Crystal; Symmetry; Case; Functional; DFT-LDA atomic volume [Å3/atom]; LDA-calculated formation enthalpy ΔH_f at 0 K [eV per atom]; Highest LDA on-site magnetic moment [Bohr magnetons]; lab value
C15 LaRu2; -; compare: mixture; DFT (LDA); 17.88; -0.058; 0.00; volume = 19.05 Å³/atom (diffraction)
Ba2Co(PO4)2; P21/c, #14; compare: mixture; DFT (LDA); 13.83; -2.721; 2.39; volume = 14.55 Å³/atom (diffraction)
A15 V3Si; Pm-3n; compare: elements; DFT (LDA); 12.22; -0.512; 0.00; volume = 13.30 Å³/atom (diffraction), formation enthalpy = -150.7 kJ/mol (cubic)